DFT results

Sn4Te3SeH4I4 (No. 160) by LDA => theoretical smallest valence-to-conduction band gap at the same k-point 0.217 eV
SnClI3 (No. 186) by evGW0@r2SCAN => theoretical E_g 4.40 eV
W (Pm-3n), -1% uniaxial strain along [110] by spline MEAM (force field) => mean atomic volume 15.9 Å³/atom; vs measured: unstrained W (Pm-3n): volume 16.42 Å³/atom (diffraction)
KTlO (No. 12), +0.8% uniaxial strain along [100] by HSE12s => theoretical E_g 1.81 eV
FeI3 (C2/m) by HSE06 => largest local magnetic moment (spin contribution) 3.984 μ_B
NpIr2Si2 (No. 129), +2.25% uniaxial strain along [001] by WC (remark: not the ground state) => total magnetic moment per atom 0.70 μ_B/atom
MnN2Se2 (No. 164) by vdW-DF-cx => ΔE_f -0.31 eV per atom
Nb8Sn3AuC4 (Imm2), at 3 GPa by PET-OMAD-S (machine-learned potential) => mean atomic volume 15.0 Å³/atom
CuPt2NiAl4 (Cmmm) by r2SCAN => ΔE_f -0.74 eV per atom
MgCoO2 (No. 47) by HLE16 => largest local magnetic moment (spin contribution) 2.450 μ_B
C3H5AuIN (No. 11) by rVV10 (remark: doubtful) => electron effective mass m* 4.30 m_0
rhombohedral double perovskite Ba2BiTaO6, at 6 GPa by HSE06@PBE => theoretical E_g 3.57 eV; vs measured: Ba2BiTaO6 (R-3): band gap 3.2 eV (film, 40 nm, optical absorption)